Computed values

A neutral Ga monovacancy in BaGaGeH (space group P3m1, No. 156) (pure-element reservoirs, 36-atom supercell) was studied in hybrid DFT (HSE06) (remark: doubtful: it includes the strain energy of another functional's geometry), where its E_f equals 3.31 eV.
Within MACE-MPA-0 (machine-learned potential), a neutral N vacancy (site 1 of 2) in Y3Sc2AlN6 (space group C2/m) (36-atom cell, from the pure elements) is found to have an E_f of 2.48 eV.
Within WC, Y3RhAg2Ga3 (space group P-62m, No. 189) is found to have an electronic DOS in a window of about ±0.4 eV centered on the Fermi energy of 0.771 states/eV per atom.
Within hybrid DFT (HSE06), the (010) surface of La2MnNiO6 (space group P21/c) (10.8 Å film) is found to have a surface energy per unit area of 1.29 J/m².
Within DFT-PBEsol, a (110) slab of BaSnBi2 (space group Cmcm, No. 63) (9.0 Å thick) is found to have an electronic DOS in a window of about ±0.2 eV centered on the Fermi energy of 0.638 states/eV per atom.
As measured, bulk YZnAsO (P4/nmm) has a band gap of 1.9 eV (optical). Within HISS, the (11-20) surface of YZnAsO (space group R-3m) (9.8 Å film) is found to have a computed electronic band gap of 1.90 eV.
Within PET-OMat-S (machine-learned potential), a (100) slab of Zr2Te (space group C2/m, No. 12) (7.6 Å thick) is found to have a surface energy per unit area of 0.68 J/m².
Within DFT-PBEsol, a neutral Sc monovacancy in Ba3Sc2NbO9 (space group P-3m1, No. 164) (30-atom host supercell) is found to have an electronic DOS in a window of about ±0.4 eV centered on the Fermi energy of 0.877 states/eV per atom.
L12 TaRh3 (space group Pm-3m) was studied in DFT (LDA), where its electronic DOS in a window of about ±0.4 eV centered on the Fermi energy equals 0.621 states/eV per atom.
Within PBEsol+DMFT, the (001) surface of CrSi (space group P4/nmm) (10.3 Å film) is found to have a largest lasting magnetic moment of any d shell in the paramagnetic regime of 2.981 μ_B and a largest instantaneous d-shell magnetic moment of 3.385 μ_B.
Within DFT (r2SCAN), ZrNb2VN4 (space group Pmm2) is found to have an electronic DOS in a window of about ±0.4 eV centered on the Fermi energy of 0.389 states/eV per atom.
Within DFT (r2SCAN), a (11-20) slab of LiVSe2 (space group R3m, No. 160) (10.1 Å thick) is found to have an EA of 4.38 eV.